Calculated properties

Q: What does MACE-MPA-0 (machine-learned potential) give for sodalite-type Mg4P6N12S?
A: The energy of formation is -0.92 eV/atom.

Q: What does PET-OMat-S (machine-learned potential) give for ZrW2MoSi8 (space group Pmmm)?
A: The bulk modulus is 180 GPa.

Q: What does DFT-LDA give for ZrMoSi (space group Fmmm) (remark: doubtful: it includes the strain energy of another functional's geometry)?
A: The energy of formation is -0.56 eV/atom.

Task: estimate the DFT (PBEsol) result for RbK4AgO2Te (space group P4/mmm).
Answer: mean electronic relative permittivity 3.466 and long-wavelength refractive index (mean over directions) 1.862

Task: estimate the PET-MAD-S 1.6 (machine-learned potential) result for Ca3PBr3 (space group Pm-3m).
Answer: lowest optical phonon at the zone centre (negative if imaginary) 44.85 cm⁻¹, mean lattice thermal conductivity at 300 K 2.449 W/(m K) and mean lattice thermal conductivity at 300 K with a single isotope of each element 2.477 W/(m K)

In the lab, YPd2B2C (I4/mmm) shows a band gap of 0 eV (a metal, no gap).
Q: What does MS2 give for YPd2B2C (yttrium palladium borocarbide) (space group I4/mmm)?
A: The calculated band gap is 0.00 eV.

Q: What does r2SCAN meta-GGA give for half-Heusler ZrRhBi (biaxial ε∥ = -2%, (001) plane)?
A: The static permittivity is 23.5.

Task: estimate the r2SCAN meta-GGA result for RbAgMgCl4 (space group I4mm) (cell parameters taken from RbKMgCl4).
Answer: calculated smallest direct gap 3.545 eV

Task: estimate the r2SCAN meta-GGA result for GeZr2S3Se3 (space group P3m1) (biaxial ε∥ = +0.75%, (10-10) plane) (remark: doubtful: the gap is so narrow that the bands may be crossed or inverted).
Answer: calculated smallest direct gap 1.024 eV

Q: What does DFT (PBEsol) give for rhombohedral BiAlO3 (space group R3c) (+6.75% shear deformation between [1-100] and [11-20])?
A: The energy relative to the unstrained cell is 14.58 meV/atom and the shear stress is 6.285 GPa.

Task: estimate the BLYP result for Mg6LaTi (space group P4/mmm) (remark: not the ground state).
Answer: net moment 0.13 μB/atom

Q: What does r2SCAN+D3(BJ) give for HfZrTiSe6 (space group P312) (remark: without LO-TO splitting)?
A: The top optical phonon is 261 cm-1.

Task: estimate the DFT (PBEsol) result for Ag2ZnO2 (space group Ibam).
Answer: energy of formation -0.52 eV/atom

Task: estimate the vdW-DF3-opt2 result for TiNb2V2N5 (space group P3m1).
Answer: density of states within about 0.2 eV of the Fermi level 0.337 states/eV per atom

Q: What does optB88-vdW give for Li2ZnSnSTe3 (space group Cm) (remark: doubtful)?
A: The hole mass (harmonic mean over directions) is 0.599 m_e.

Task: estimate the SevenNet-0 (machine-learned potential) result for NiGaO3 (space group P63/mmc) (biaxial ε∥ = +1%, (11-20) plane) (remark: without LO-TO splitting).
Answer: top optical phonon 595 cm-1

Q: What does r2SCAN+D3(BJ) give for tetragonal potassium azide?
A: The calculated band gap is 4.69 eV.

Q: What does vdW-DF3-opt2 give for BaCaZn2Ge2 (space group P-3m1) (remark: doubtful: it includes the strain energy of another functional's geometry)?
A: The energy of formation is -0.58 eV/atom.

Q: What does GFN1-xTB (tight binding) give for GeBi2SeTe3 (space group R3m)?
A: The volume is 27.3 Å³/atom.

In experiments on SiC (P63mc), the volume is 10.34 Å³/atom (diffraction).
Task: estimate the DFT-LDA result for 2H-silicon carbide (space group P63mc).
Answer: volume 10.2 Å³/atom

Q: What does DFT (PBEsol) give for CuAlTe2 (copper aluminum ditelluride) (space group I-42d) (external pressure of 1 GPa)?
A: The change in volume is -1.642 %.

Q: What does HSE06 hybrid DFT give for SrIn4AgPd2 (space group Immm) (remark: without LO-TO splitting)?
A: The top optical phonon is 166 cm-1.

Task: estimate the GFN1-xTB (tight binding) result for Sn3Ge4C (space group P3m1) (+2% [0001] uniaxial strain).
Answer: volume 23.6 Å³/atom

Q: What does HSE06 hybrid DFT give for TaRu5 (space group Amm2)?
A: The volume is 14.0 Å³/atom.